tetragonal O₃PbTi (P4mm, tetragonal), Sb_Pb center, 25% Sb; DFT (PBEsol); computed width of the largest electronic gap close to EF: 2.327 eV; computed highest occupied to lowest unoccupied eigenvalue gap: 0.000 eV
HfO₈Si₂Zr (I4̄m2, tetragonal), neutral Hᵢ center, 36-atom cell; DFT (PBE) (remark: doubtful: the moment doesn't fit the electron count, so bands are partly filled on this k-mesh); computed width of the largest electronic gap close to EF: 4.778 eV; computed highest occupied to lowest unoccupied eigenvalue gap: 0.000 eV
CoKO₂ (Cmme, orthorhombic), Pb_Co center, 1 in 8; HSE06 hybrid DFT; computed width of the largest electronic gap close to EF: 1.511 eV; computed highest occupied to lowest unoccupied eigenvalue gap: 1.511 eV; total spin magnetic moment of the cell: 3 μB; maximum spin magnetic moment on a single atom: 2.767 μB
Ge₃N₈Si₃ (P6̄, hexagonal), neutral V_N center (next to 3 Si), 28-atom cell; PBEsol+D3(BJ); computed width of the largest electronic gap close to EF: 2.090 eV; computed highest occupied to lowest unoccupied eigenvalue gap: 0.000 eV
Cl₂CoH₄O₂ (C2/m, monoclinic); HSE06 hybrid DFT; computed width of the largest electronic gap close to EF: 4.461 eV; computed highest occupied to lowest unoccupied eigenvalue gap: 4.461 eV; maximum spin magnetic moment on a single atom: 2.707 μB; vs experiment: ordered moment 3.3 μB (for Co, roughly, in a ferrimagnetic phase that a magnetic field induces, by neutron diffraction, on a single crystal)
SSe₃W₂ (P3m1, trigonal), As_Se center (site 3 of 3), 8.33% As; DFT-LDA; computed width of the largest electronic gap close to EF: 0.621 eV; computed highest occupied to lowest unoccupied eigenvalue gap: 0.000 eV
HfZr2GeO8 (Pm); DFT (PBE); computed width of the largest electronic gap close to EF: 3.851 eV; computed highest occupied to lowest unoccupied eigenvalue gap: 3.851 eV
Sb4S3Se3 (Pm); rev-vdW-DF2; computed width of the largest electronic gap close to EF: 0.891 eV; computed highest occupied to lowest unoccupied eigenvalue gap: 0.891 eV; vs experiment: Sb4S3Se3 (alloy, Pnma): band gap 1.33 eV (nanostructure, optical absorption)
Al₂GaIn₂P₅ (Pm, monoclinic), neutral V_In center (site 4 of 4), 40-atom cell; PBE+D3(BJ) (remark: doubtful: the moment doesn't fit the electron count, so bands are partly filled on this k-mesh); computed width of the largest electronic gap close to EF: 0.756 eV; computed highest occupied to lowest unoccupied eigenvalue gap: 0.000 eV
AlN₂Sc (P3m1, trigonal), C_N center (next to 1 Al and 3 Sc), 1 in 18; HSE06 hybrid DFT; computed width of the largest electronic gap close to EF: 3.111 eV; computed highest occupied to lowest unoccupied eigenvalue gap: 0.000 eV; total spin magnetic moment of the cell: 1 μB; maximum spin magnetic moment on a single atom: 0.446 μB
alpha-Ga₂O₃ (R3̄c, rhombohedral); PBE0@PBE; computed width of the largest electronic gap close to EF: 5.269 eV; computed highest occupied to lowest unoccupied eigenvalue gap: 5.269 eV; vs experiment: band gap 5.1 eV (α, corundum)
GeN₈Si₄Sn (Pm, monoclinic), S_N center (site 4 of 8), 4.17% S; r2SCAN meta-GGA; computed width of the largest electronic gap close to EF: 2.639 eV; computed highest occupied to lowest unoccupied eigenvalue gap: 0.000 eV
BeMg₂S₂Se (P3m1, trigonal); HSE03; computed width of the largest electronic gap close to EF: 3.440 eV; computed highest occupied to lowest unoccupied eigenvalue gap: 3.440 eV
Al5P4As (Cm); HSE06 hybrid DFT; computed width of the largest electronic gap close to EF: 2.141 eV; computed highest occupied to lowest unoccupied eigenvalue gap: 2.141 eV
HfO₄Ti (P2/c, monoclinic); DFT (PBE); computed width of the largest electronic gap close to EF: 2.875 eV; computed highest occupied to lowest unoccupied eigenvalue gap: 2.875 eV; vs experiment: HfO4Ti (orthorhombic, Pbcn): optical gap 3.42 eV (film, as deposited, indirect allowed transition, XPS Hf:Ti 0.48:0.52, optical absorption)
Ba₂ISb (P3m1, trigonal); HSE06 hybrid DFT; computed width of the largest electronic gap close to EF: 2.121 eV; computed highest occupied to lowest unoccupied eigenvalue gap: 2.121 eV
BGa₂P₃ (Cc, monoclinic), neutral B_Ga center (site 1 of 2), 36-atom cell; HSE06@PBE; computed width of the largest electronic gap close to EF: 1.713 eV; computed highest occupied to lowest unoccupied eigenvalue gap: 1.713 eV
Al2PAs (P3m1), neutral As vacancy, 36-atom cell; AM05 (remark: doubtful: the moment doesn't fit the electron count, so bands are partly filled on this k-mesh); computed width of the largest electronic gap close to EF: 0.898 eV; computed highest occupied to lowest unoccupied eigenvalue gap: 0.000 eV
K2Be2AsP (P-6m2); DFT (PBE); computed width of the largest electronic gap close to EF: 0.876 eV; computed highest occupied to lowest unoccupied eigenvalue gap: 0.876 eV
AsB₃P₂ (I4̄m2, tetragonal), neutral V_B center (next to 4 P), 30-atom cell; DFT-LDA (remark: doubtful: the moment doesn't fit the electron count, so bands are partly filled on this k-mesh); computed width of the largest electronic gap close to EF: 0.708 eV; computed highest occupied to lowest unoccupied eigenvalue gap: 0.000 eV
CdZnS2 (P3m1), neutral S vacancy (next to 3 Cd and 1 Zn), 36-atom cell; optB88-vdW; computed width of the largest electronic gap close to EF: 2.058 eV; computed highest occupied to lowest unoccupied eigenvalue gap: 2.058 eV
MgO; r²SCAN+rVV10; computed width of the largest electronic gap close to EF: 5.706 eV; computed highest occupied to lowest unoccupied eigenvalue gap: 5.706 eV; vs experiment: band gap 7.8 eV (direct)
Al₂Hg₃S₆ (R3, rhombohedral), Sn_Al center (site 1 of 2), 1 in 6; r2SCAN meta-GGA; computed width of the largest electronic gap close to EF: 0.675 eV; computed highest occupied to lowest unoccupied eigenvalue gap: 0.286 eV
β-CdH₂O₂, under +1% of biaxial strain in the (0001) plane (on the ordered crystal's own axes); DFT-LDA; computed width of the largest electronic gap close to EF: 1.378 eV; computed highest occupied to lowest unoccupied eigenvalue gap: 1.378 eV; vs experiment: CdH2O2 (P-3m1): band gap 4.45 eV (nanostructure, 40 nm, optical absorption)